DFT results

At the mBJ level, c-BN ((001) plane strained biaxially by +0.5%) shows a calculated smallest direct gap of 10.21 eV. In experiments on BN (hexagonal (layered), P63/mmc), the smallest direct gap is 6.42 eV (film, 300 K, photocurrent excitation spectroscopy).

At the LAK level, sphalerite ZnTe ((001) plane strained biaxially by -1%) shows a calculated smallest direct gap of 1.804 eV. In experiments on unstrained ZnTe (F-43m), the band gap is 2.39 eV (2 K).

At the PBEsol0 level, rhombohedral GeTe (-3% strain along [1$\bar{1}$00], no Poisson relaxation) shows a calculated smallest direct gap of 1.511 eV.

At the HSE06 level, Al$_{2}$BAs$_{3}$ (space group I$\bar{4}$m2) ((110) plane strained biaxially by -1.5%) shows a calculated smallest direct gap of 1.493 eV.

According to GW (G₀W₀@PBEsol), PbFCl-type CaFCl (under 4 GPa) has a calculated smallest direct gap of 8.683 eV.

At the LDA level, KMgP (space group P4/nmm) shows a calculated smallest direct gap of 1.748 eV.

According to HSE03, cubic ZnS has a calculated smallest direct gap of 3.243 eV. When ZnS (F-43m) is measured, the band gap is 3.68 eV (zinc blende, direct, bulk).

At the r²SCAN level, CaCdC$_{2}$O$_{6}$ (space group R$\bar{3}$) (in the unit cell of CaMgC$_{2}$O$_{6}$) shows a calculated smallest direct gap of 5.745 eV.